When Ca3SiS in P3m1, No. 156 is calculated with HSE06 hybrid DFT, the calculated minimum direct band gap is 1.472 eV.

When Zr2SnSiO8 in Pmmm, No. 47 is calculated with DFT (PBEsol), the calculated minimum direct band gap is 1.621 eV.

When Cr2O3 in R-3c is calculated with LDA+U, the calculated minimum direct band gap is 3.600 eV. In the lab, Cr2O3 (corundum, R-3c) shows a smallest direct gap of 3.2 eV (film, 300 K, UV-Vis-IR absorption).

When TiSiO4 in P-6m2, No. 187 (under uniaxial strain of -0.5% in the [11-20] direction) is calculated with DFT (PBE), the calculated minimum direct band gap is 3.860 eV.

We ran HSE06@PBE on a sheet of GeBiSbS4 (+0.5% biaxial strain in its plane) and found that its calculated minimum direct band gap is 1.340 eV.

When NaLi2CuO2 in I4mm, No. 107 is calculated with DFT (PBEsol), the calculated minimum direct band gap is 2.794 eV.

We ran HSE06@PBE on MgCdZnO3 in Cm, No. 8 (+3% (001) biaxial strain) and found that its calculated minimum direct band gap is 2.235 eV.

When CdCl2-type MgCl2 (+1% (0001) biaxial strain) is calculated with HSE06@PBE, the calculated minimum direct band gap is 6.813 eV. Experiment gives unstrained MgCl2 (R-3m) a band gap of 9.2 eV.

We ran PBE0@PBE on Mg4AsI5 in I4/mmm, No. 139 and found that its calculated minimum direct band gap is 2.819 eV.

We ran PBE0@PBE on cubic perovskite LiBaH3 and found that its calculated minimum direct band gap is 4.264 eV.

When anatase HfO2 in I41/amd, No. 141 is calculated with HSE06@PBE, the calculated minimum direct band gap is 6.508 eV. Experimentally, HfO2 (phase not stated) has a smallest direct gap of 5.9 eV.

We ran GW (G0W0 from PBEsol) on HfZr2TiO8 in P-4m2, No. 115 (under an applied pressure of 16 GPa) and found that its calculated minimum direct band gap is 4.150 eV.